Lu2NbVO8 (C2) was studied in GGA-PBEsol, where its mean distance from Nb to its 4 nearest neighbours equals 1.870 Å and its mean distance from V to its 4 nearest neighbours equals 1.735 Å.

CaRhIrSn₂ (No. 129) was studied in HLE17, where its density of states within about 0.4 eV of the Fermi level equals 0.531 states/eV per atom.

U₃Bi₄ (No. 220) was studied in MS0, where its density of states within about 0.4 eV of the Fermi level equals 1.290 states/eV per atom, its spin polarisation near the Fermi level equals 62.42 % and its largest spin moment on one atom equals 2.278 μB. In experiments on it, the ordered moment is 1.96 μB (Th3P4 type, for U, U1-4 sites, net moment along [001]).

Within PBEsol+DMFT, a (110)-oriented CoPtCuAl₅ surface (No. 99) (4.0 Å thick layer) is found to have a largest lasting moment of a d shell in the paramagnet of 0.543 μB, a largest instantaneous moment of a d shell of 1.425 μB and a mass enhancement of the quasiparticles of 1.662.

a (11-20)-oriented V₄InC₂As surface (No. 187) (4.5 Å thick layer) was studied in HISS, where its theoretical band gap equals 0.0 eV.

A S atom occupying a P lattice site (next to 4 Al) in GaAlPSb (No. 115) (1/8 substitution) was studied in HSE06 hybrid DFT, where its substitution energy equals 0.5 eV.

MgAgPdAl₂ (No. 2) was studied in rSCAN (remark: doubtful: it includes the strain energy of another functional's geometry), where its formation energy equals -0.4 eV/atom.

Within HSE06 hybrid DFT, Ru₂Ni₃Si₅ (No. 65) is found to have a formation energy of -0.5 eV/atom.

Within HISS, the neutral Sr self-interstitial in Sr₄PtPd₅P₆ (No. 71) (periodic cell with 32 atoms) is found to have a density of states within about 0.4 eV of the Fermi level of 0.220 states/eV per atom.

Within MACE-MPA-0 (machine-learned potential), tetragonal calcium titanate perovskite is found to have a volume of 12 Å³/atom. Experiment gives it a volume of 11.76 Å³/atom (298 K, diffraction).

Within GGA-PBEsol, a (010)-oriented FeRhS₄ surface (No. 14) (11.0 Å thick layer) is found to have a density of states within about 0.2 eV of the Fermi level of 0.425 states/eV per atom, a spin polarisation near the Fermi level of 5.33 % and a largest spin moment on one atom of 0.464 μB.

Within PET-OMat-S (machine-learned potential), NbRu2NiAl2 (Amm2) is found to have a volume of 14 Å³/atom.